First-principles data

Crystal & Space group & System & Functional & Remark & Result & observed \\
\hline
Pt3Mn4 & R3, no. 146 & pressurized to 10 GPa & HSE12s & not the ground state & net magnetic moment 2.62 μB/atom & - \\
CsCu2Br3 & Cmcm, no. 63 & - & SevenNet-0 (machine-learned potential) & - & volume 31.0 Å³/atom & volume = 29.52 Å³/atom (diffraction) \\
Na2YScTe4 & P2/m, no. 10 & - & B1WC & - & computed smallest direct gap 1.625 eV & - \\
C15 ZrCo2 & Fd-3m & +0.5% biaxial strain in the (001) plane & EAM (force field) & - & volume 13.9 Å³/atom & unstrained ZrCo2 (Fd-3m): volume = 13.89 Å³/atom (diffraction) \\
W4Fe5Ge & P4/mmm, no. 123 & - & DFT (LDA) & - & density of states within about 0.2 eV of the Fermi level 0.981 states/eV per atom; spin polarisation near the Fermi level 46.61 %; largest spin moment on one atom 1.647 μB & - \\
In2O & R-3m, no. 166 & - & vdW-DF-cx & - & density of states within about 0.2 eV of the Fermi level 0.200 states/eV per atom & - \\
PtPd2Cu9 & I4/mmm, no. 139 & I4/mmm ordered phase, 67% dissimilar pairs & MACE-MPA-0 (machine-learned potential) & - & bulk modulus 147 GPa & - \\
CaLaIrAu & Amm2, no. 38 & - & PET-OMat-S (machine-learned potential) & - & lowest optical phonon at the zone centre (negative if imaginary) 58.97 cm⁻¹ & - \\